| crystal | space group | system | method | remark | cell volume per atom [A^3/atom] | experiment |
|---|---|---|---|---|---|---|
| cubic NbRhCu4 | F-43m | at 3 GPa | DFT (PBEsol) | - | 12 | - |
| rhombohedral GaAl3BP5 | R3m | - | PET-OMat-S+D3(BJ) (machine-learned potential) | - | 18 | - |
| WNbCSn | P-3m1 | - | DFT (PBEsol) | - | 15 | - |
| Pb5C2Ge3 | Cm | - | SOGGA | - | 25 | - |
| monoclinic TaNb2W3 | P2/m | - | HSEsol | - | 16 | - |
| monoclinic Zn3NCl2I | Pm | - | rVV10 | - | 22 | - |
| CaZnGa3 | I-4m2 | - | AM05 | - | 19 | - |
| tetragonal caesium azide | I4/mcm | - | r2SCAN meta-GGA | - | 22 | - |
| tetragonal Al2CS | P-4m2 | - | PET-OMat-S (machine-learned potential) | - | 15 | - |
| monoclinic Ge2SnSi5 | Cm | - | HSE06 hybrid DFT | - | 24 | - |
| Ca4NBiTe | Cmcm | - | DFT (PBEsol) | - | 26 | - |
| tetragonal AgHg2GaS4 | I-42m | -1% biaxial strain in the (001) plane | HISS+SOC | - | 23 | - |
| Rb2CrF5 | P4/mmm | +1.5% biaxial strain in the (001) plane | DFT (PBEsol) | - | 19 | unstrained Rb2CrF5 (Pnma): volume 16.11 Å³/atom (diffraction) |
| tetragonal CdPdAu6 | I4/mmm | - | rVV10 | - | 18 | - |
| TiMoRuPt | Ama2 | - | HSEsol+SOC | - | 15 | - |
| In4PSb3 | R3m | -3% biaxial strain in the (0001) plane | DFT (PBEsol) | - | 31 | - |
| orthorhombic Ru3Al5 | Cmm2 | - | SOGGA | - | 14 | - |
| tetragonal RuRh3Al4 | P4/mmm | - | PET-OMAD-S (machine-learned potential) | - | 13 | - |
| orthorhombic YAuOS | Cmme | - | DFT (PBEsol) | - | 17 | - |
| InAl2P2As | P3m1 | +1.5% biaxial strain in the (10-10) plane | GFN1-xTB (tight binding) | - | 23 | - |
| orthorhombic Ca2MgO3 | Immm | at 3 GPa | rigid-ion Morse (force field) | - | 12 | - |
| Cd3HgS2Se2 | R3m | +2% biaxial strain in the (10-10) plane | HSE06 hybrid DFT | - | 28 | - |
| rhombohedral In7N2P4As | R3m | -0.75% uniaxial strain along [11-20] | r2SCAN meta-GGA | - | 23 | - |
| rhombohedral caesium hexafluoroarsenate | R-3m | - | DFT (PBEsol) | doubtful | 18 | - |